Simulation summary

GaB$_3$P$_4$ in #38, atomic ordering with Imm2 symmetry / PBEsol / cell volume per atom: 13.6 Å³/atom
RuCoNiSi$_6$ in #156, under uniaxial strain of -2.25% in the [0001] direction / PBE / cell volume per atom: 13.6 Å³/atom
W$_2$Ti$_2$Si$_3$Ge in #25, biaxially strained by -1% in the (010) plane / PBEsol / cell volume per atom: 14.4 Å³/atom
Mo$_3$Nb$_3$Al$_2$C$_4$ in #164 / LAK / cell volume per atom: 13.3 Å³/atom
WMoSe4 in Pmmn, -4.5% uniaxial strain along [001] / PBE+D3(BJ) / cell volume per atom: 19.2 Å³/atom
In2PAs in P3m1 / SevenNet-0 (machine-learned potential) / cell volume per atom: 27.8 Å³/atom
AlPN$_2$ in #51 / LDA / cell volume per atom: 11.1 Å³/atom
MgSnO2 in R3m / PET-OMat-S (machine-learned potential) / cell volume per atom: 15.8 Å³/atom
pentlandite Co$_9$S$_8$, biaxially strained by -1% in the (001) plane / PET-OMAD-S (machine-learned potential) / cell volume per atom: 13.0 Å³/atom [lab value: unstrained Co9S8 (Fm-3m): volume = 14.39 Å³/atom (diffraction)]
cubic SrRuO$_3$ in #221, 10 GPa / MACE-MPA-0 (machine-learned potential) / cell volume per atom: 12.0 Å³/atom [lab value: SrRuO3 (Pnma) at ambient pressure: volume = 12.08 Å³/atom (diffraction)]
KScSn$_2$O$_6$ in #123 / r2SCAN / cell volume per atom: 12.7 Å³/atom
AuInSn$_2$ in #164 / PET-OMAD-S (machine-learned potential) / cell volume per atom: 25.6 Å³/atom
zinc blende BP in #216 / MACE-MPA-0 (machine-learned potential) / cell volume per atom: 11.6 Å³/atom [lab value: volume = 11.68 Å³/atom (diffraction)]
In$_3$GaP$_4$ in #215 / PBE / cell volume per atom: 25.0 Å³/atom
SnSi$_5$Ge$_6$ in #6, under uniaxial strain of +0.8% in the [100] direction / r2SCAN / cell volume per atom: 22.5 Å³/atom
Sn$_3$GeSi$_2$N$_8$ in #6, biaxially strained by +2% in the (100) plane / PBE / cell volume per atom: 14.2 Å³/atom